Computed values

r2SCAN+D4 predicts that AlGaO6Zn3 (R3m, no. 160) has a hole mass (harmonic mean over directions) of 1.200 m_e.

GGA-PBEsol gives Br6TiTl2 (C2/m, no. 12) a mean electron effective mass of 1.53 m_e.

HSE gives MgCdZn3O5 (R3m) a volume of 12.7 Å³/atom.

GGA-PBEsol gives Au5Hf (P-62m, no. 189) a formation energy of -0.33 eV/atom.

rVV10+U predicts that CrRbS2 (R3m, no. 160) (-1% (10-10) biaxial strain) has a net magnetic moment of 0.75 μB/atom.

r²SCAN gives Ag3NaSe4Zr (P-43m, no. 215) (-1% (111) biaxial strain) (remark: without LO-TO splitting) a highest zone-center phonon frequency of 270 cm-1.

HSE predicts that Mo2Ag2Cu (I4mm) (at 4 GPa) has a calculated band gap of 0.00 eV.

HSE predicts that As2SSc3 (P-3m1, no. 164) (+3.6% (0001) biaxial strain) has a density of states within about 0.2 eV of the Fermi level of 0.269 states/eV per atom, an energy relative to the unstrained cell of 27.23 meV/atom and a mean in-plane stress, positive in tension of 5.890 GPa.

HSE predicts that MoN3W2 (R32, no. 155) has a density of states within about 0.2 eV of the Fermi level of 0.425 states/eV per atom, a shear modulus (Hill average) of 193.1 GPa, a Young's modulus (Hill average) of 501.4 GPa, an elastic constant C11 of 707.5 GPa, an elastic constant C12 of 203.7 GPa and an elastic constant C13 of 284.3 GPa.

BEEF-vdW predicts that Bi2FLuO4 (C2/m, no. 12) has a mean electron effective mass of 0.44 m_e.

r²SCAN gives ordered Ge0.5Si0.5O2 (Cmmm, no. 65) (biaxially strained by +2% in the (001) plane, cell otherwise fixed) a calculated smallest direct gap of 3.513 eV.

v2-sregTM gives Ba2O6RuZn (Fm-3m, no. 225) (remark: not the ground state) a density of states within about 0.2 eV of the Fermi level of 0.502 states/eV per atom, a spin polarisation near the Fermi level of 99.71 % and a largest spin moment on one atom of 1.285 μB.

r²SCAN gives Ca2LaO6Ta (C2/m, no. 12) (shear strain of +2.25% between the [100] and [010] directions) a mean distance to the nearest neighbour of 2.100 Å, a shortest distance from Ca to its first shell of neighbours of 2.336 Å and a longest distance from Ca to its first shell of neighbours of 2.447 Å.

GGA-PBEsol predicts that TiNiCo4 (F-43m) (on the lattice of TiIrCo4) (remark: doubtful) has a net magnetic moment of 0.91 μB/atom.

In experiments on InSe (layered bulk crystal, polytype not specified, R3m) at ambient pressure, the band gap is 1.35 eV (optical transmission). evGW0@r2SCAN gives γ-InSe (R3m, no. 160) (4.5 GPa) a calculated band gap of 1.52 eV.

r²SCAN gives Ga2AlN2As (P3m1) a lowest optical phonon at the zone centre (negative if imaginary) of 46.48 cm⁻¹.

GGA-PBEsol predicts that ordered Mg0.5Hg0.5S (P3m1, no. 156) (remark: without LO-TO splitting) has a highest zone-center phonon frequency of 329 cm-1.

HSE predicts that Ir3Mo4Pt (Fmm2, no. 42) has a calculated band gap of 0.00 eV.

r²SCAN predicts that MgBi2S6 (C2/m) has a volume of 25.4 Å³/atom.

AM05 predicts that NiRh5 (P4/mmm, no. 123) has a density of states within about 0.2 eV of the Fermi level of 1.447 states/eV per atom.

HSE gives BaCu3O4 (Cmmm, no. 65) (uniaxial [001] strain of +4.5%, laterally clamped) (remark: doubtful) a largest spin moment on one atom of 0.646 μB.

GGA-PBEsol predicts that ordered Mg0.25Cd0.75Se (P-43m, no. 215) has a Poisson's ratio (Hill average) of 0.364, a longitudinal speed of sound in a polycrystal of 3.742 km/s, a transverse speed of sound in a polycrystal of 1.729 km/s and an elastic Debye temperature of 191.6 K.

HSE12s gives ordered Mo0.5W0.5V4 (P-1, no. 2) a calculated band gap of 0.00 eV.

GGA-PBEsol gives Ag2MgSc3 (P4/mmm, no. 123) a density of states within about 0.2 eV of the Fermi level of 1.016 states/eV per atom, a shear modulus (Hill average) of 29.23 GPa, a Young's modulus (Hill average) of 76.79 GPa, an elastic constant C11 of 102.4 GPa, an elastic constant C12 of 58.61 GPa and an elastic constant C13 of 61.19 GPa.